At the r2SCAN level, Zr2WMo3 [R-3m, no. 166] shows a density of 9.87 g/cm³, an energy above competing phases of 3 meV/atom, a cohesive energy of 6.17 eV/atom and a states at Fermi level of 0.48 per eV per atom.
According to HSEsol, CsNaGa2Te4 [I422, no. 97] has a net magnetic moment of 0.00 μB per atom.
According to PBE, Ce2Sc2Si2N [I4/mmm, no. 139] has a formation energy of -1.02 eV per atom.
At the r2SCAN+U level, La2CoTcO6 [P21/c, no. 14] shows a density of 6.95 g/cm³ and an energy above competing phases of -51 meV/atom.
In experiments on AgSbS2 (miargyrite, C2/c), the density is 5.25 g/cm³ (specific gravity of mineral). According to r2SCAN+rVV10, AgSbS2 [C2, no. 5] has a density of 5.44 g/cm³, an energy above competing phases of 48 meV/atom and a cohesive energy of 3.24 eV/atom.
At the r2SCAN+rVV10 level, ZnZrTe [P-3m1, no. 164] shows a net magnetic moment of 0.00 μB per atom.
At the r2SCAN level, YPtIn [P-62m, no. 189] shows a mean linear thermal expansion at 300 K in the full quasi-harmonic approximation by r2SCAN of 12.6 10⁻⁶/K and a share of the positive part of the expansion at 300 K that modes with a negative Grüneisen parameter cancel, by r2SCAN of 1 %.
As measured, K2FeO4 (Pnma) has a density of 2.829 g/cm³. According to r2SCAN, K2FeO4 [Pnma, no. 62] has a density of 2.89 g/cm³, an energy above competing phases of -99 meV/atom and a cohesive energy of 4.10 eV/atom.
According to r2SCAN+rVV10, Rb2PtS2 [Immm, no. 71] has a shear modulus of 22 GPa and a Young's modulus of 55 GPa.
Experimentally, SrAu5 (P6/mmm) has a volume of 21.10 Å³/atom (diffraction). According to r2SCAN, SrAu5 [P6/mmm, no. 191] has a volume of 21.3 Å³ per atom.
At the r2SCAN level, Li2Ni6B [P4/mmm, no. 123] shows a density of 6.57 g/cm³, an energy above competing phases of 84 meV/atom, a cohesive energy of 4.17 eV/atom and a states at Fermi level of 0.75 per eV per atom.
At the r2SCAN level, TlCl [Fm-3m, no. 225] shows a net magnetic moment of 0.00 μB per atom.
According to HSE06, CsTlSn2Po6 [P1, no. 1] has a computed band gap of 0.82 eV.
According to r2SCAN+U, FeCrO3(PO4) [P1, no. 1] (element: Li) has a mean binding energy of Li in the voids of 3.96 eV per atom, a mean voltage on filling with Li of 3.96 V, a swelling on filling with Li of -3.8 %, a Li atoms taken up per formula unit of 1 and an energy above rivals once filled with Li of 41 meV per atom.
According to r2SCAN+U, Li2Fe3O5 [C2/m, no. 12] has a density of 4.63 g/cm³ and an energy above competing phases of 26 meV/atom.
Measurements on Co2B (I4/mcm) find a density of 8100 kg/m³. According to r2SCAN, Co2B [I4/mcm, no. 140] has a density of 8.28 g/cm³, a cohesive energy of 5.40 eV/atom and a states at Fermi level of 0.41 per eV per atom.
At the r2SCAN level, CeIrPb [P-62m] shows a formation energy of -0.68 eV per atom.
According to HSEsol, CdZnPN3 [Cc, no. 9] has a formation energy of -0.40 eV per atom.
According to r2SCAN, Mn2B [P-62m, no. 189] has a largest atomic moment of 2.98 μB, a magnetisation of 0.73 T, a size of the spin polarisation at Fermi level of 51 % and a lead of parallel spins over the best other order of 65.2 meV per magnetic atom.
At the r2SCAN+U level, Mn3Mo3O8 [C2/m] shows a net magnetic moment of 0.21 μB per atom.
According to the Bethe-Salpeter equation (on r2SCAN's bands), LiLu2SbO6 [P21/c, no. 14] has a binding energy of the lowest singlet exciton by the Bethe-Salpeter equation of 0.585 eV, a height of the first bright exciton above the lowest singlet of 363 meV, a total oscillator strength of the first bright exciton of 1.01 per nm³, a best-polarised oscillator strength of the first bright exciton of 3.0 per nm³ and a height of the lowest singlet exciton above the lowest triplet of 170.2 meV.
At the HSE06 level, AuGaO2 [R-3m, no. 166] shows a volume of 12.0 Å³ per atom.
At the r2SCAN+rVV10 level, CsLiMn2As2 [P4/nmm, no. 129] shows a computed least direct gap of 0.97 eV.
At the r2SCAN level, Na2RhO3 [C2/m, no. 12] (remark: the magnetic order is undecided) shows a largest atomic moment of 0.49 μB, a magnetisation of 0.18 T, a size of the spin polarisation at Fermi level of 100 % and a lead of parallel spins over the best other order of 0.0 meV per magnetic atom.
According to r2SCAN+rVV10, Na2AuBi [Cmcm] has a density of 7.19 g/cm³, an energy above competing phases of -20 meV/atom and a cohesive energy of 2.57 eV/atom.
According to r2SCAN0, CaHfF6 [Fm-3m] has a formation energy of -4.25 eV per atom.
According to HSEsol, K5Na3S4 [Pm] has a computed least direct gap of 3.47 eV, a density of 2.11 g/cm³ and an energy above competing phases of 16 meV/atom.
According to HSE06, ErAlO3 [Cmcm, no. 63] (remark: 4f levels left out) has a computed least direct gap of 5.28 eV.
At the r2SCAN+U level, Sr2CrVO6 [P63mc, no. 186] shows a largest atomic moment of 2.22 μB, a magnetisation of 0.00 T and a lead of parallel spins over the best other order of -21 meV per magnetic atom.
Experiment gives Ag2Se (P212121) a band gap of 0.08 eV (293 K). According to PBE, Ag2Se [I-4m2, no. 119] has a computed band gap of 1.29 eV.
At the PBE level, HfTaSi [P4/nmm, no. 129] shows a density of 11.96 g/cm³, an energy above competing phases of 2 meV/atom, a cohesive energy of 7.02 eV/atom and a states at Fermi level of 0.39 per eV per atom.
At the r2SCAN+rVV10 level, CaPbTeO6 [P42nm, no. 102] shows a volume of 13.2 Å³ per atom.